DFT results

| formula | symmetry | system | experiment | method | remark | atomic volume [Å3/atom] |
|---|---|---|---|---|---|---|
| alpha-SnS | Pnma | -1.5% biaxial strain in the (001) plane | unstrained SnS (Pnma): volume = 24.31 Å³/atom (diffraction) | MS1 | doubtful: the cell may not be fully relaxed | 25.3 |